compound & space group & system & observed & theory & result \\
\hline
Ga2PSb & R3m & - & - & r2SCAN & volume 24.4 Å³/atom \\
Pt3VSe8 & P-3m1, No. 164 & -2% uniaxial strain along [1-100] & - & PBE+D3(BJ) & density of states within about 0.4 eV of the Fermi level 0.383 states/eV per atom; spin polarisation near the Fermi level 42.28 %; largest spin moment on one atom 1.560 μB; energy relative to the unstrained cell 2.709 meV/atom; uniaxial stress, positive in tension -2.038 GPa \\
HfSiC2 & P63mc, No. 186 & +3% uniaxial strain along [11-20], other dimensions held & - & HSE06@PBE & calculated band gap 2.00 eV \\
L11 CoPt & R-3m, No. 166 & - & CoPt (P4/mmm): volume 13.34 Å³/atom (diffraction) & EAM (force field) & volume 12.9 Å³/atom \\